Crystal & Symmetry & experiment & Theory & Atomic volume [Å³/atom] \\
\hline
CsAuICl2 & Fmmm & - & DFT (PBEsol) & 33.6 \\
In2Ga3AlSbAs5 & Cm & - & DFT (PBEsol) & 25.4 \\
TiVSi4 & F222 & - & DFT (PBEsol) & 13.1 \\
rhombohedral sodium lithium tantalum oxide NaLiTa2O6 & #146 & - & DFT-LDA & 11.5 \\
face-centered cubic Pt & - & volume 15.08 Å³/atom (diffraction) & DFT (PBE) & 15.6 \\
Rh2ZnO4 spinel & - & volume 11.12 Å³/atom (diffraction) & DFT-LDA & 10.7 \\
β-MnB & - & volume 8.59 Å³/atom (300 K, diffraction) & SevenNet-0 (machine-learned potential) & 8.3 \\
rhombohedral Al2PAs & #160 & - & PET-OMat-S (machine-learned potential) & 22.2 \\
monoclinic scandium gallium oxide ScGa3O6 & #8 & - & MACE-MPA-0 (machine-learned potential) & 10.9 \\
Al5P4As & I-4 & - & DFT (PBE) & 21.4 \\
AlIn2Ga3Sb6 & P31m & - & MACE-MPA-0 (machine-learned potential) & 31.8 \\
monoclinic Sn4GeCSi10 & #6 & - & GFN1-xTB (tight binding) & 21.8 \\
monoclinic hafnium zirconium titanium nitride Hf3ZrTi2N6 & #6 & - & DFT (PBEsol) & 10.8 \\
GaS & R-3m & GaS (P63/mmc): volume 21.57 Å³/atom (diffraction) & PET-OMAD-S+D3(BJ) (machine-learned potential) & 20.2 \\
tetragonal nickel silver copper antimonide Ni4AgCuSb2 & #123 & - & DFT (PBEsol) & 13.6 \\
monoclinic Ti2Cl3I3 & #6 & - & PBE+D3(BJ) & 29.4 \\
Zn2SSe & R3m & - & SevenNet-l3i5 (machine-learned potential) & 21.9 \\
monoclinic Ge2SiN4 & #11 & - & DFT (PBE) & 12.0 \\
orthorhombic Ca-Mg-Pd-Zn compound Ca2MgPdZn & #44 & - & PET-MAD-S 1.6 (machine-learned potential) & 23.8 \\
monoclinic Ni-Al compound Ni3Al4 & #12 & - & vdW-DF-cx & 14.2 \\
O3-CoLiO2 & - & volume 8.04 Å³/atom (298 K, diffraction) & r2SCAN meta-GGA & 7.9 \\
monoclinic lanthanum tantalum oxide LaTaO4 & #13 & LaTaO4 (Cmc21): volume 13.72 Å³/atom (diffraction) & r²SCAN+rVV10 & 13.7 \\
monoclinic Ta2HfGe4Si2 & #3 & - & PET-OMat-S (machine-learned potential) & 16.3 \\
tetragonal AgTe2Se & #139 & - & r²SCAN+D4 & 25.5 \\